Computed values

Compound & Space group & System & Method & Remark & Result & experimental value \\
\hline
IrAl5 & Pmmm & +0.8% biaxial strain in the (010) plane & DFT (r2SCAN) & without LO-TO splitting & highest optical phonon frequency at Γ 405 cm-1 & - \\
TlNbO$_3$ & R3m & - & TASK & - & electron band mass 1.29 mₑ & - \\
TaIrCoNi & I$\bar{4}$m2 & - & MACE-MPA-0 (machine-learned potential) & - & single-crystal elastic constant C44 126.4 GPa; Poisson's ratio from the Hill-averaged bulk and shear moduli 0.312; polycrystalline P-wave velocity 5.044 km s⁻¹; polycrystalline shear wave velocity 2.635 km s⁻¹; Debye temperature from elastic constants 369.5 K & - \\
rutile VO2 & P42/mnm & -1% uniaxial strain along [110] & hybrid DFT (HSE06) & - & atomic volume 9.6 Å3/atom & unstrained VO2 (P42/mnm): volume 9.77 Å³/atom (diffraction) \\